Computed values

RhPtNi₂ [P4mm, No. 99], (110) facet, 3.8 Å slab by PBEsol => calculated energy band gap 0.00 eV
Nb3B4 [Immm], (010) surface, 8.2 Å film by BEEF-vdW => calculated energy band gap 0.00 eV; vs measured: bulk Nb3B4 (Immm): band gap 0 eV (metallic, no gap)
NiPt [P3m1, No. 156], (112̄0) facet, 4.0 Å slab by r2SCAN => calculated energy band gap 0.00 eV; vs measured: bulk Pt0.5Ni0.5 (alloy, disordered fcc, Fm-3m): band gap 0 eV (a metal, no gap)
diamond (C), (111) facet, H-terminated 10.3 Å slab by HSE06 => calculated energy band gap 3.44 eV; vs measured: bulk C (diamond, Fd-3m): band gap 5.48 eV (CVD)
Ca₂PdAu [P2₁/m, No. 11], (010) facet, 4.5 Å slab by HSE06 => calculated energy band gap 0.00 eV
PbSnSe₂ [P4/nmm, No. 129], (100) facet, 6.5 Å slab by HISS => calculated energy band gap 0.62 eV
Sr6Pt2Au [P-31m], (11-20) surface, 14.8 Å film by PBEsol => calculated energy band gap 0.00 eV
Ge [P4₃2₁2, No. 96], (100) facet, H-terminated 11.9 Å slab by PBEsol => calculated energy band gap 0.93 eV
fcc Co by HSE06 => calculated energy band gap 0.00 eV; vs measured: band gap 0 eV (A1, metallic, no gap)
Zr3TiAs4 [P3m1], (11-20) surface, 3.7 Å film by HSE06 => calculated energy band gap 0.00 eV
Fe2Pd6Au [Fmmm] by PBEsol => calculated energy band gap 0.00 eV
CoNiGe₂ [Pmn2₁, No. 31], (010) facet, 15.9 Å slab by AM05 => calculated energy band gap 0.00 eV
NiWO₄ [P2₁/c, No. 14], (001) facet, 10.0 Å slab by r2SCAN => calculated energy band gap 1.87 eV; vs measured: bulk NiWO4 (monoclinic wolframite, P2/c): band gap 3.0 eV (powder, 300 K, optical absorption)
BeTlSbCl₆ [P3, No. 143], two-dimensional structure, number of layers: 2 by rev-vdW-DF2 => calculated energy band gap 2.27 eV
IrAuSn₄, slab model of the (101) surface, thickness ≈ 11 Å, indexed as {111} in the underlying cubic cell, In substituted for the outermost Sn by r2SCAN => calculated energy band gap 0.00 eV
SrBe2PAs [I4mm], (100) surface, 7.4 Å film by HSE06 (remark: doubtful: the cells may differ in a second way, such as a distortion that only some of them made, so their differences needn't come from the stated change) => calculated energy band gap 1.38 eV
V₂Sn₃S₁₀ [C2/m, No. 12], two-dimensional structure, 1-layer by HSE03 (remark: doubtful: the gap is so narrow that the bands may be crossed or inverted) => calculated energy band gap 0.09 eV
SrAu₂AgZn₂ [P3̄m1, No. 164] by HSE06 => calculated energy band gap 0.00 eV
Sr₈MgIn₂ [Immm, No. 71] by r²SCAN+D3(BJ) => calculated energy band gap 0.00 eV
MgHfSb [Fmmm] by HSE06 => calculated energy band gap 0.00 eV
Sc2Co3Si [P63/mmc], (10-10) surface, 4.3 Å film by r2SCAN => calculated energy band gap 0.00 eV
Mg₂Cd₃S₅ [R3̄m, No. 166], (112̄0) facet, 5.6 Å slab by HISS => calculated energy band gap 0.75 eV
Ir3Si2 [P-3m1], (11-20) surface, 7.9 Å film by HSE06 => calculated energy band gap 0.00 eV
Cd₃S₂Te [Fdd2, No. 43] by HSE06 => calculated energy band gap 1.63 eV
Nb₃TiC₂Ge₂ [P3m1, No. 156], (112̄0) facet, 6.3 Å slab by HSE06 => calculated energy band gap 0.00 eV
Ag₃In [I4/mmm, No. 139], (100) facet, 6.2 Å slab by HSE06 => calculated energy band gap 0.00 eV
rutile VO₂ by rMS-RPBEl => calculated energy band gap 0.00 eV; vs measured: VO2 (monoclinic M1, P21/c): band gap 0.6 eV
BaGaAlTe₄ [P4/nbm, No. 125], (100) facet, 8.4 Å slab by BEEF-vdW => calculated energy band gap 1.63 eV
Y2RuNi [Fm-3m] by PBEsol => calculated energy band gap 0.00 eV
MgIn₂Se₄ [I4̄2m, No. 121], (101) facet, 10.3 Å slab by HSE12 => calculated energy band gap 2.37 eV
FeCo₃Ni₃ [P6₃/m, No. 176] by HSE06 => calculated energy band gap 0.00 eV
Cd₂SSe [Pmmn, No. 59] by HISS => calculated energy band gap 1.01 eV